First-principles data

We ran SevenNet-l3i5 (machine-learned potential) on LiCaAuAl in No. 216 and found that its longitudinal speed of sound in a polycrystal is 3.396 km/s, its transverse speed of sound in a polycrystal is 1.487 km/s and its elastic Debye temperature is 187.4 K.
When galena (PbS) in Fm-3m (started as rocksalt) is calculated with PET-MAD-S 1.6 (machine-learned potential), the longitudinal speed of sound in a polycrystal is 3.549 km/s, the transverse speed of sound in a polycrystal is 1.927 km/s and the elastic Debye temperature is 213.9 K. When it is measured, the longitudinal speed of sound is 3.649 km/s (295 K, Voigt-Reuss-Hill average of measured elastic constants), the transverse speed of sound is 1910 m/s (NaCl type) and the Debye temperature is 228 K.
We ran MACE-MPA-0 (machine-learned potential) on Ba4Se3S in Pm-3m and found that its longitudinal speed of sound in a polycrystal is 3.982 km/s, its transverse speed of sound in a polycrystal is 2.260 km/s and its elastic Debye temperature is 226.0 K.
When KAs2 in No. 227 is calculated with MACE-MPA-0 (machine-learned potential), the longitudinal speed of sound in a polycrystal is 4.232 km/s, the transverse speed of sound in a polycrystal is 2.116 km/s and the elastic Debye temperature is 244.3 K.
We ran PET-OMAD-S+D3(BJ) (machine-learned potential) on cubic cesium lead trichloride in No. 221 and found that its longitudinal speed of sound in a polycrystal is 3.002 km/s, its transverse speed of sound in a polycrystal is 1.513 km/s and its elastic Debye temperature is 155.6 K. In the lab, it shows a longitudinal speed of sound of 2.594 km/s (cubic perovskite, 323 K, isotropic Hill average from single-crystal constants, pulse ultrasonic elastic constants), a transverse speed of sound of 1.166 km/s (cubic perovskite, single crystal, 323 K, isotropic Hill average from single-crystal elastic constants, ultrasonic pulse) and a Debye temperature of 119 K (cubic perovskite, single crystal, 323 K, from elastic constants, isotropic Hill average from single-crystal elastic constants, ultrasonic pulse).
When rocksalt cadmium(II) selenide is calculated with PET-OMAD-S (machine-learned potential), the longitudinal speed of sound in a polycrystal is 3.868 km/s, the transverse speed of sound in a polycrystal is 2.064 km/s and the elastic Debye temperature is 243.8 K. When CdSe (P63mc) is measured, the longitudinal speed of sound is 3.86 km/s (300 K), the transverse speed of sound is 1.54 km/s (single crystal, 300 K, piezoelectrically active shear mode) and the Debye temperature is 181 K.
We ran MACE-MPA-0 (machine-learned potential) on NbZn2 in Fd-3m and found that its longitudinal speed of sound in a polycrystal is 5.458 km/s, its transverse speed of sound in a polycrystal is 2.954 km/s and its elastic Debye temperature is 396.5 K.
When KAgSnF6 in No. 216 is calculated with PET-MAD-S 1.6 (machine-learned potential), the longitudinal speed of sound in a polycrystal is 3.851 km/s, the transverse speed of sound in a polycrystal is 1.574 km/s and the elastic Debye temperature is 200.7 K.
We ran PET-OMat-S (machine-learned potential) on VC (vanadium monocarbide) in No. 225 (at the lattice parameters of TiC) and found that its longitudinal speed of sound in a polycrystal is 8.347 km/s, its transverse speed of sound in a polycrystal is 5.159 km/s and its elastic Debye temperature is 781.2 K.
When L12-ordered NiPd3 (at the lattice parameters of Al3Ni) is calculated with SevenNet-0 (machine-learned potential), the longitudinal speed of sound in a polycrystal is 5.090 km/s, the transverse speed of sound in a polycrystal is 2.349 km/s and the elastic Debye temperature is 325.6 K.
We ran MACE-MPA-0 (machine-learned potential) on NaCl-type indium(III) arsenide and found that its longitudinal speed of sound in a polycrystal is 3.835 km/s, its transverse speed of sound in a polycrystal is 1.997 km/s and its elastic Debye temperature is 232.7 K. Experiment gives InAs (F-43m) a longitudinal speed of sound of 4.28 km/s and a transverse speed of sound of 2.35 km/s. Experiment gives InAs (sphalerite, F-43m) a Debye temperature of 249 K (0 K).
When ZnWO4 (zinc tungsten oxide) in No. 216 is calculated with MACE-MPA-0+D3(BJ) (machine-learned potential), the longitudinal speed of sound in a polycrystal is 4.697 km/s, the transverse speed of sound in a polycrystal is 1.542 km/s and the elastic Debye temperature is 174.2 K.